Calculated properties

Task: estimate the r²SCAN result for PbMnO(BO3) (Pnma, No. 62).
Answer: V/N 12.4 Å3/atom
Experiment gives it a volume of 12.16 Å³/atom (diffraction).

Q: What does r2SCAN+rVV10 give for ZrTi2N3I3 (Pmm2) (no spin)?
A: The V/N is 22.0 Å3/atom.